{"formula": "Si₂CGe", "sg": "Pmm2", "case": "+4.5% shear strain between [100] and [001]", "xc": "r2SCAN", "density of states within about 0.2 eV of the Fermi energy [states/eV per atom]": 0.111}
{"formula": "Ba₂ZrHfO₆", "sg": "Fm3̄m", "case": "on the lattice of Ba2ZrTiO6", "xc": "PBE", "lowest optical phonon frequency at Γ (imaginary shown as negative) [1/cm]": -77.29}
{"formula": "Cu₄InBi", "sg": "F4̄3m", "xc": "WC", "cell volume per atom [Å³/atom]": 15.7}
{"formula": "LiC", "sg": "Immm", "xc": "MACE-MPA-0 (machine-learned potential)", "remark": "without LO-TO splitting", "highest optical phonon frequency at Γ [1/cm]": 1764, "measured": "highest zone-centre phonon 1872 cm⁻¹ (powder, Raman at room temperature)"}
{"formula": "Sb (antimony)", "sg": "Fm3̄m", "xc": "PBEsol+SOC", "density of states within about 0.2 eV of the Fermi energy [states/eV per atom]": 0.706, "mean Fermi speed [10⁵ m/s]": 13.25}
{"formula": "In₃Bi", "sg": "Fm3̄m", "xc": "PET-OMat-S (machine-learned potential)", "remark": "without LO-TO splitting", "highest optical phonon frequency at Γ [1/cm]": 75}
{"formula": "CaB₂SnO₆", "sg": "R3̄", "xc": "LAK", "ΔEf [eV/atom]": -2.71}
{"formula": "cubic perovskite PbSnO3", "sg": "Pm-3m", "xc": "PBE", "electron effective mass m* [m0]": 0.25}
{"formula": "SiO2", "sg": "C2/c", "case": "-2.25% uniaxial strain along [100]", "xc": "PET-OMAD-S+D3(BJ) (machine-learned potential)", "energy difference ΔE with respect to the unstrained lattice [meV/atom]": 1.581, "uniaxial stress σ (positive in tension) [GPa]": -1.528}
{"formula": "LaYIn₂O₆", "sg": "P3m1", "case": "at 6 GPa", "xc": "HSE06@PBE", "theoretical minimum direct band gap [eV]": 3.145}
{"formula": "HfPb", "sg": "Pm3̄m", "xc": "PBEsol", "mass density [g/cm^3]": 14.17, "average nearest-neighbor distance [Å]": 3.085, "unit cell dimension a [Å]": 3.562, "mean Hf-site bond distance (CN = 8) [Å]": 3.085}
{"formula": "TlGaBi₂", "sg": "P4̄m2", "xc": "PBEsol", "cell volume per atom [Å³/atom]": 27.7}
{"formula": "tetragonal lead titanate", "sg": "P4mm", "case": "+1% biaxial strain in the (001) plane", "xc": "PET-OMat-S (machine-learned potential)", "remark": "doubtful: it relaxed to a cell whose proportions differ from the given one's by over 8%", "energy difference ΔE with respect to the unstrained lattice [meV/atom]": 1.399, "average in-plane stress (tensile positive) [GPa]": 1.632}
{"formula": "CdGa2GeN4", "sg": "I-4", "xc": "SevenNet-l3i5 (machine-learned potential)", "lowest optical phonon frequency at Γ (imaginary shown as negative) [1/cm]": 138.3}
{"formula": "MoZrTaSe6", "case": "sheet", "xc": "r2SCAN", "remark": "doubtful", "E_vac − EF [eV]": 5.24}
{"formula": "CdSnO2", "sg": "I4mm", "xc": "PBE+D3(BJ)", "remark": "without LO-TO splitting", "highest optical phonon frequency at Γ [1/cm]": 502}